Computed values

We ran RPBE on monoclinic Co₂Ni₂GeSi₃ in Pm and found that its V/N is 12.7 Å³ per atom.
Experiment gives Mg0.2Zn0.8O (wurtzite, P63mc) a band gap of 3.58 eV (film, 300 K, UV-Vis transmittance and reflectance). We ran DFT-r2SCAN on hexagonal MgZn₄O₅ in P6₃mc and found that its computed bandgap energy is 1.55 eV.